- Pb2HfTiO6 in P4/mmm: WC orientationally averaged effective hole mass (harmonic average) 0.433 m_e
- ε-iron monosilicide, at 2 GPa: PBE lattice parameter a 4.451 Å, density 6.324 g/cm3, ⟨d_NN⟩ 2.281 Å, shortest Si nearest-neighbour distance 2.281 Å, longest Si–neighbour distance in the first coordination sphere 2.759 Å, ΔV/V -0.893 % [experiment: FeSi (P213) at ambient pressure: density 6.1 g/cm³; FeSi (cubic, P213) at ambient pressure: a = 4.489 Å]
- gamma′-Fe4C in Pm-3m, +3% biaxial strain in the (001) plane, other dimensions held: PBE (remark: doubtful) E_strain 26.28 meV atom⁻¹
- h-BN-type magnesium oxide, at 8 GPa: r2SCAN (remark: without LO-TO splitting) highest Γ-point phonon frequency 592 1/cm [experiment: MgO (rocksalt, Fm-3m) at ambient pressure: highest zone-centre phonon 396 cm⁻¹ (single crystal, 300 K, infrared spectroscopic ellipsometry)]
- Na2PtH4 in I4/mmm, +3% (100) biaxial strain: PET-OMAD-S (machine-learned potential) V/N 13 Å^3/atom [experiment: unstrained Na2PtH4 (I4/mmm): volume 13.49 Å³/atom (diffraction)]
- ordered WS1.5Te0.5 in Pmn2_1: LDA m_e* 0.44 m_e
- InAlO3 in R32: SevenNet-0 (machine-learned potential) G_Hill 74.65 GPa, Young's modulus (Voigt–Reuss–Hill average) 196.7 GPa, C11 305.9 GPa, C12 154.0 GPa, C13 111.6 GPa, C33 261.7 GPa
- AgIn3 in Cmmm: PBEsol V/N 23 Å^3/atom
- BaPbSn2O6 in Pmm2: PBEsol Debye temperature from elastic constants 439.4 K
- CaF2-type PtIn2, lattice fixed to that of PtSn2: MACE-MPA-0 (machine-learned potential) (remark: without LO-TO splitting) highest Γ-point phonon frequency 119 1/cm
- gallium nitride (GaN), +1.2% (0001) biaxial strain: PBE lattice parameter a 3.258 Å, length of lattice vector c 5.217 Å, density 5.800 g/cm3, ⟨d_NN⟩ 1.979 Å, shortest Ga nearest-neighbour distance 1.979 Å, longest Ga–neighbour distance in the first coordination sphere 1.983 Å [experiment: unstrained GaN (wurtzite, P63mc): a = 3.189, c = 5.186 Å (quoted experimental value), density 6.095 g/cm³ (300 K)]
- ordered Ga0.5Al0.5P in P3m1, at 6 GPa: PET-OMAD-S (machine-learned potential) lowest Γ-point phonon frequency excluding acoustic modes (imaginary reported as negative) 55.83 1/cm
- GaAl in C2/m, +1% biaxial strain in the (001) plane: MACE-MPA-0 (machine-learned potential) V/N 17 Å^3/atom
- wurtz-stannite copper zinc silicon sulfide, -3.6% (001) biaxial strain: PBEsol calculated energy band gap 1.5 eV [experiment: unstrained Cu2ZnSiS4 (wurtz-stannite, Pmn21): band gap 2.99 eV (indirect, E perpendicular to c, extrapolated to 0 K)]
- Al7PAs6 in R3m: PET-OMat-S (machine-learned potential) V/N 23 Å^3/atom
- ordered Mg0.5Zn0.5O in P4/mmm, -0.75% (001) biaxial strain: WC E_strain 1.281 meV atom⁻¹, mean in-plane stress (negative in compression) -2.229 GPa
- Ge2Ga2Te5 in P-3m1, +1% biaxial strain in the (0001) plane: rev-vdW-DF2 lattice parameter a 4.163 Å, length of lattice vector c 16.40 Å, density 6.224 g/cm3, ⟨d_NN⟩ 2.852 Å, shortest Ga nearest-neighbour distance 2.760 Å, longest Ga–neighbour distance in the first coordination sphere 3.100 Å
- Ni2PAs in Amm2, -1.5% biaxial strain in the (001) plane: PET-MAD-S 1.6 (machine-learned potential) V/N 13 Å^3/atom
- Hg6SeTe5 in P2/m: PET-OMAD-S (machine-learned potential) formation enthalpy -0.1 eV atom⁻¹
- MoSSe in P-6m2, +3% axial strain along [11-20] at fixed cross-section: GFN1-xTB (tight binding) (remark: doubtful: it relaxed to a cell whose proportions differ from the given one's by over 8%) calculated energy band gap 0.3 eV [experiment: MoSSe (P3m1): band gap 1.96 eV (film, 1 layer, 13 K, scanning tunnelling spectroscopy)]
- hexagonal yttrium oxide in P-3m1, at 10 GPa: PBE orientationally averaged effective hole mass (harmonic average) 0.876 m_e
- InGaNSb in P3m1: PBEsol (remark: doubtful) average band velocity magnitude at E_F 4.414 10⁵ m/s
- Si6C5Ge in Cm: PBE shortest Ge nearest-neighbour distance 2.241 Å, longest Ge–neighbour distance in the first coordination sphere 2.270 Å
- LaZrBr2, sheet: PBE (remark: doubtful) work function φ 4.2 eV